Simulation summary

With r2SCAN, we obtain for ZrSi63 (#215) (spin-paired calculation) a density of 2.37 g/cm³ and an atomization energy per atom of 4.65 eV atom⁻¹.
Calculations on the (001) surface of Rb3GdMgHfO6 (C2) with r2SCAN (remark: may be polar) yield a surface energy γ of 2.0 J/m^2.
Calculations on Al7Te8I3Cl2 (#1) with r2SCAN+D4 yield an E_form of -0.7 eV atom⁻¹.
With r2SCAN, we obtain for Hf5ZrN3 (#12) (remark: 51% if the elements aren't told apart) a dominant facet family's share of the equilibrium crystal shape (ECS) area of 25 %.
Calculations on WN (P63/mmc) with r2SCAN yield a volume of 10 A^3/atom. In experiments on WN (P-6m2), the volume is 10.23 Å³/atom (diffraction).
With HSE06, we obtain for NaScS2 (#166) a calculated direct band gap of 3.69 eV, a density of 2.73 g/cm³ and an energy relative to competing phases of -160 meV atom⁻¹.
With r2SCAN+rVV10, we obtain for AsI3 (#147) a total magnetic moment per atom of 0.0 μB/atom.
Calculations on BaCrP (#129) (scheme: MBD-FI, parts: layers) with HSE06+MBD-FI (on r2SCAN+rVV10's structures) yield a HSE06+MBD-FI exfoliation energy of 50.5 meV Å⁻².
With r2SCAN, we obtain for MgMn4N5 (#1) (remark: the magnetic order is undecided) a maximum atomic magnetic moment μ_max of 3.13 Bohr magnetons, a saturation magnetic polarisation Js of 0.52 T, an abs(P(EF)) of 100 % and an energy of the lowest non-ferromagnetic order relative to the ferromagnetic state of -134 meV per magnetic atom.
Calculations on In2AlP3 (#36) with r2SCAN yield a density of 4.07 g/cm³, an energy relative to competing phases of 4 meV atom⁻¹ and an atomization energy per atom of 3.59 eV atom⁻¹.
With r2SCAN, we obtain for Ba6RuO8 (#139) a bulk modulus B0 of 93 GPa.
Calculations on Zn29PtTe24S6 (#5) (spin-paired calculation) with HSEsol yield a volume of 26 A^3/atom.
With HSE06, we obtain for Mg2Hf5O12 (#2) a calculated VBM–CBM gap of 6.3 eV.
With r2SCAN, we obtain for ScVO3 (Ibca) a volume of 11 A^3/atom.
With r2SCAN, we obtain for Hf7B10N2 (#187) a volume of 10 A^3/atom.
With r2SCAN+rVV10, we obtain for the (10-11) surface of BaSn2Bi (R-3m) a work function φ of 2.9 eV.
Calculations on NbFeSi2 (#55) with r2SCAN yield a mean energy for a set of vacant lattice sites of 1.47 eV.
With HSE06, we obtain for Sc2TeS2 (Immm) a calculated direct band gap of 2.13 eV and a calculated band gap in the presence of spin-orbit coupling of 1.51 eV.
With r2SCAN, we obtain for rock-salt ZrN (Fm-3m) an E_form of -1.9 eV atom⁻¹. Experiment gives it a formation enthalpy of -365.5 kJ/mol (B1).
Calculations on the (001) facet of Ca6Sn13Te20 (#123) with r2SCAN+rVV10 yield a surface energy γ of 0.3 J/m^2.
Calculations on KCu2PaSe4 (#12) with r2SCAN yield a bulk modulus B0 of 28 GPa.
Calculations on K3DyMgHfO6 (#182) with HSE06 (remark: 4f levels left out) yield a calculated direct band gap of 5.69 eV and a calculated band gap in the presence of spin-orbit coupling of 5.64 eV.
Calculations on the (110) surface of Mo4TcAs4 (I4/m) with RPBE yield an energy of hydrogen adsorption with the revised Perdew–Burke–Ernzerhof (RPBE) functional of -0.04 eV and an E_ads(H) − E_ads(OH) (RPBE) of 0.18 eV.
With r2SCAN, we obtain for Hf3Rh2Bi2 (#139) a density of 12.19 g/cm³, an energy relative to competing phases of 90 meV atom⁻¹, an atomization energy per atom of 5.50 eV atom⁻¹ and a DOS(EF) of 0.57 per eV per atom.
With PBEsol, we obtain for the (001) surface of Ac2RuRhGe2 (P-4m2) a work function φ of 2.3 eV.
Calculations on the (001) facet of SnIrBr5 (#12) with r2SCAN yield a surface energy γ of 0.0 J/m^2.
Calculations on RbSc3Zr2N6 (#164) with r2SCAN yield a G of 105 GPa and a modulus of elasticity in tension of 260 GPa.
With r2SCAN, we obtain for ordered CaHf0.5Zr0.5O3 (#14) a static relative permittivity of 33.
Calculations on Zn47Cr15Zr2N64 (#8) with r2SCAN yield a total magnetic moment per atom of 0.0 μB/atom.
Calculations on the (001) facet of Mn2Ir3Au2 (#139) with r2SCAN (remark: on (001), next to Au) yield a r²SCAN barrier height Eb for dissociative chemisorption of gaseous H2O of 1.67 eV, an energy barrier for H2O dissociation from the molecularly adsorbed state (r²SCAN) of 1.87 eV, a r2SCAN TS energy for H2O dissociation relative to the gas-phase molecule and clean surface of 1.67 eV and an E_ads(dissociated H2O, adjacent fragments, r2SCAN) of 1.42 eV.
With r2SCAN+U, we obtain for Sr39LaCu15HgO64 (P1) a volume of 14 A^3/atom.
Calculations on a neutral oxygen vacancy (V_O) in BiSc2O2 (#139) (O-rich limit) with r2SCAN yield a formation energy E_f of 6.2 eV.